[PBE0-1/3] ZnCd3Te4 (Amm2, No. 38), -3% uniaxial strain along [100]: V/N = 33.0 Å³/atom
[r²SCAN] AlCd2CuSe4 (I-42m, No. 121) (remark: without LO-TO splitting): highest-frequency Γ mode without LO–TO splitting = 342 cm-1
[r²SCAN] β-cristobalite-type GeO2 (I-42d, No. 122): V/N = 16.1 Å³/atom [observed: GeO2 (P42/mnm): volume 9.20 Å³/atom (diffraction)]
[r²SCAN] CuNaC2 (P4/mmm, No. 123), -0.5% uniaxial strain along [100] (remark: without LO-TO splitting): highest-frequency Γ mode without LO–TO splitting = 2001 cm-1
[MS2] AgZn3Ba4Ge4 (I-42m, No. 121): average DOS within approximately ±0.4 eV of the Fermi level = 0.351 states/eV per atom
[GGA-PBEsol] In6Au2AgNi3 (R-3, No. 148): V/N = 19.3 Å³/atom
[PET-OMat-S (machine-learned potential)] CaIn2P2 (R-3m): V/N = 25.3 Å³/atom [observed: CaIn2P2 (P63/mmc): volume 24.39 Å³/atom (90 K, diffraction)]
[PET-MAD-S 1.6 (machine-learned potential)] Ga3AlN4 (P-43m, No. 215): V/N = 11.1 Å³/atom
[TM] AgAu5 (P-62m, No. 189): calculated bandgap = 0.00 eV
[HISS] MgV2I6 (C2/m): calculated bandgap = 4.58 eV
[GAM] VTaCN (P-3m1, No. 164): calculated bandgap = 0.00 eV
[rev-vdW-DF2] Ni2Pd2GeSi (P4mm, No. 99): average DOS within approximately ±0.2 eV of the Fermi level = 0.163 states/eV per atom
[r²SCAN] Hf2ZrTa3Mn6 (Cmmm): unit cell dimension a = 4.376 angstrom, unit-cell parameter b = 13.12 angstrom, c = 6.227 angstrom, mass density = 12.27 g/cm^3, average nearest-neighbor distance = 2.659 angstrom
[GGA-PBEsol] ZrHfSi2As2 (P4mm, No. 99), on the lattice of HfZrGe2As2 (remark: doubtful): average DOS within approximately ±0.2 eV of the Fermi level = 0.351 states/eV per atom
[HSE06+D3(BJ)] TiPt2Se4Te2 (P-3m1), +2% uniaxial strain along [11-20], other dimensions held: average DOS within approximately ±0.2 eV of the Fermi level = 0.174 states/eV per atom, spin polarization near E_F = 54.62 %, maximum local spin moment = 0.312 μB, E_strained − E_unstrained = 3.739 meV per atom, tension-positive uniaxial stress = 2.917 GPa
[r²SCAN] Al3GaN4 (P-4m2, No. 115), -3.6% biaxial strain in the (001) plane: E_strained − E_unstrained = 28.33 meV per atom, half-trace of the in-plane stress tensor (compression negative) = -12.21 GPa
[GGA-PBEsol] MgCdSSe (P3m1, No. 156): V/N = 25.4 Å³/atom
[GGA-PBEsol] BaAl2As2 (R-3m): V/N = 25.9 Å³/atom
[GGA-PBEsol] Sn2PbSrO6 (R3, No. 146), +1.6% uniaxial strain along [0001], other dimensions held: softest optical mode frequency at q = 0 (negative if unstable) = 86.69 cm-1, ⟨ε_∞⟩ = 4.742, polarization-averaged long-wavelength refractive index = 2.178, extraordinary minus ordinary refractive index = -0.021
[GGA-PBEsol] Al3NAs2 (P3m1): V/N = 18.3 Å³/atom
[HSE06] GaAlCu4S6 (Cm, No. 8), -1.2% biaxial strain in the (001) plane: V/N = 18.2 Å³/atom
[PET-MAD-S 1.6 (machine-learned potential)] Ga2Al4N3As3 (P3m1) (remark: without LO-TO splitting): highest-frequency Γ mode without LO–TO splitting = 749 cm-1
[GGA-PBEsol] IrLiSe2 (R-3m, No. 166): K_0 = 61 GPa
[MS0] InLa7 (Fm-3m, No. 225), +4.5% uniaxial strain along [110]: average DOS within approximately ±0.2 eV of the Fermi level = 1.260 states/eV per atom, E_strained − E_unstrained = 6.667 meV per atom, tension-positive uniaxial stress = 1.480 GPa
[HSE06] PbZr3Ba4O12 (Im-3m, No. 229): unit cell dimension a = 8.416 angstrom, mass density = 6.809 g/cm^3, average nearest-neighbor distance = 2.264 angstrom, shortest bond length from Ba to its first coordination sphere = 2.976 angstrom, maximum first-shell bond length around barium = 2.976 angstrom
[GGA-PBEsol] Ga2NbTa2 (P4/mbm, No. 127): V/N = 16.3 Å³/atom
[r²SCAN] Ba3MoO6 (C2/m), +2% biaxial strain in the (010) plane: E_strained − E_unstrained = 6.400 meV per atom, half-trace of the in-plane stress tensor (compression negative) = 2.927 GPa
[SCAN] TiRhAl5 (P4/mmm): V/N = 15.8 Å³/atom
[SCAN] LiIrS2 (R-3m): calculated smallest valence-to-conduction band gap at the same k-point = 1.578 eV
[r²SCAN] CdZnHgMgTe4 (Cm, No. 8), -3% biaxial strain in the (010) plane: E_strained − E_unstrained = 11.89 meV per atom, half-trace of the in-plane stress tensor (compression negative) = -1.820 GPa
[HSE06] CaSrBaSiCl2 (Imm2, No. 44): V/N = 32.7 Å³/atom
[GGA-PBEsol] AlLiRb2Cl6 (Fm-3m, No. 225) (remark: without LO-TO splitting): highest-frequency Γ mode without LO–TO splitting = 351 cm-1